First-principles data

Compound	Symmetry	Functional	Remark	Lattice parameter along the a axis [angstrom]	c-axis length [angstrom]	experiment
LiBa3Ru2O9	P63/mmc	DFT (PBE)	not the ground state	5.827	14.33	a = 5.782, c = 14.149 Å (293 K, diffraction)